First-principles data

formula, symmetry, system, theory, remark, result, experiment
Ba2YNbO6, Fm-3m, -0.75% biaxial strain in the (110) plane, GGA-PBE, -, volume 15.2 Å³ per atom, unstrained Ba2YNbO6 (Fm-3m): volume 14.99 Å³/atom (diffraction)
CdCoSb2S2, "Pm, #6", under biaxial strain of -2% in the (001) plane, DFT-LDA, -, longest distance from Cd to its first shell of neighbours 2.869 Å; strain normal to the (001) plane 1.667 %, -
Sn2SSe, "Pmn21, #31", under uniaxial strain of +1% in the [001] direction, WC, -, computed smallest direct gap 0.782 eV, -
calcite-type CoCO3, -, -, GGA-PBE, -, lattice constant a 4.686 Å; lattice constant c 15.06 Å; density 4.138 g/cm³; mean distance to the nearest neighbour 1.461 Å; shortest distance from C to its first shell of neighbours 1.296 Å; longest distance from C to its first shell of neighbours 1.296 Å, "a = 4.662, c = 14.955 Å (powder, X-ray diffraction), density 4.13 g/cm³ (sphaerocobaltite)"
NbAlCa3O7, "I4mm, #107", -, GGA-PBEsol, -, volume 12.1 Å³ per atom, -
AlYIn2N4, "P3m1, #156", under biaxial strain of +0.75% in the (0001) plane, HSE06@PBE, -, computed band gap 1.58 eV, -
θ-TaN, -, under biaxial strain of +1.5% in the (0001) plane, r²SCAN, -, density of states within about 0.2 eV of the Fermi level 0.035 states/eV per atom, -
YLaAl2O6, R3, -, GGA-PBEsol, -, formation energy -3.19 eV per atom, -
Co3Pt3Fe2, "P4mm, #99", -, PET-OMat-S (machine-learned potential), -, elastic constant C44 120.9 GPa; Poisson's ratio (Hill average) 0.254; longitudinal speed of sound in a polycrystal 4.366 km/s; transverse speed of sound in a polycrystal 2.506 km/s; elastic Debye temperature 352.3 K, -
SnAsSe3, -, "2D form, uniaxially strained in-plane by +4.8%, normal to a shortest lattice vector, remaining dimensions unchanged", GGA-PBEsol, -, "energy relative to the unstrained cell 10.00 meV/atom; uniaxial stress, positive in tension 1.604 N/m", -
FeNi3, "R-3m, #166", pressurized to 12 GPa, WC, -, density of states within about 0.2 eV of the Fermi level 1.145 states/eV per atom; mean Fermi velocity 2.833 10⁵ m/s; spin polarisation near the Fermi level -61.30 %; largest spin moment on one atom 2.339 μB, "Fe0.25Ni0.75 (Pm-3m) at ambient pressure: ordered moment 3.1 μB (single crystal, for Fe, 300 K, atomically ordered, neutron scattering)"
Ga7AlP8, P3m1, "-3% biaxial strain in the (0001) plane, other dimensions held", r²SCAN, -, computed smallest direct gap 2.341 eV, -
Ta3N5, "Cmcm, #63", under biaxial strain of -1.2% in the (001) plane, GGA-PBE, -, "hole mass (harmonic mean over directions) 0.535 m_e; energy relative to the unstrained cell 5.919 meV/atom; mean in-plane stress, positive in tension -6.034 GPa", -
AlBNP, Cm, -0.5% uniaxial strain along [001], r²SCAN, doubtful: the gap is so narrow that the bands may be crossed or inverted, computed band gap 0.08 eV, -
YSc5N6, "P4/mmm, #123", -, GGA-PBEsol, -, computed band gap 0.00 eV, -
Ca2ZnF6, Immm, -, GGA-PBEsol, -, electron effective mass 0.61 electron masses, -
CoCu3, "Fm-3m, #225", in the Cu3Al lattice, GGA-PBE, -, mean distance to the nearest neighbour 2.537 Å; mean distance from the Co site to its 8 nearest neighbours 2.537 Å, -
SnCo4P, "P-6m2, #187", pressurized to 16 GPa, GGA-PBE, -, volume 11.3 Å³ per atom, -
Pt5InAs, P4/mmm, +2% biaxial strain in the (100) plane, GGA-PBE, -, "density of states within about 0.2 eV of the Fermi level 0.231 states/eV per atom; energy relative to the unstrained cell 7.524 meV/atom; mean in-plane stress, positive in tension 3.313 GPa", -
AlCNi3, "Pm-3m, #221", in the MgCNi3 lattice, MACE-MPA-0 (machine-learned potential), -, lowest optical phonon at the zone centre (negative if imaginary) 45.67 cm⁻¹, -
Ni3SSe2, "P3m1, #156", -, SevenNet-l3i5 (machine-learned potential), -, lowest optical phonon at the zone centre (negative if imaginary) 17.01 cm⁻¹, -
Gd2BaB18, "P4/mmm, #123", -, PBE+U, -, formation energy -0.43 eV per atom, -
cubic HfPbO3, -, -, optB88-vdW, -, bulk modulus 172 GPa, "HfPbO3 (orthorhombic perovskite, Pbam): bulk modulus 142 GPa"
CaCu5-type LaNi5, P6/mmm, +1% biaxial strain in the (0001) plane, GGA-PBE, -, density of states within about 0.2 eV of the Fermi level 1.097 states/eV per atom; spin polarisation near the Fermi level -14.13 %; largest spin moment on one atom 0.238 μB, -
ZnSO4, I-4, -, GGA-PBE, -, electron effective mass 0.59 electron masses, -
ZrAl2SrO6, "R32, #155", -, GGA-PBE, -, lattice constant a 5.311 Å; lattice constant c 12.93 Å; density 5.186 g/cm³; mean distance to the nearest neighbour 1.976 Å, -
PbSi4Ge5, "I-4m2, #119", -, SevenNet-0 (machine-learned potential), without LO-TO splitting, highest zone-center phonon 343 cm⁻¹, -
cubic perovskite SrFeO3, Pm-3m, -, vdW-DF-C09, -, formation energy -2.48 eV per atom, -
CdZnSn2O6, R3, -2.4% biaxial strain in the (0001) plane, PET-OMAD-S (machine-learned potential), -, "energy relative to the unstrained cell 14.01 meV/atom; mean in-plane stress, positive in tension -7.690 GPa", -
Au3Sb2Sn, Cmmm, -, PET-OMat-S (machine-learned potential), -, volume 23.5 Å³ per atom, -
B4N3P, "R-3m, #166", +3% shear deformation between [1-100] and [11-20], DFT-LDA, doubtful, hole mass (harmonic mean over directions) 1.022 m_e, -
CuAgF4, "P21/c, #14", +1.2% shear deformation between [001] and [010], PET-OMat-S+D3(BJ) (machine-learned potential), -, energy relative to the unstrained cell 0.038 meV/atom; shear stress 0.076 GPa, -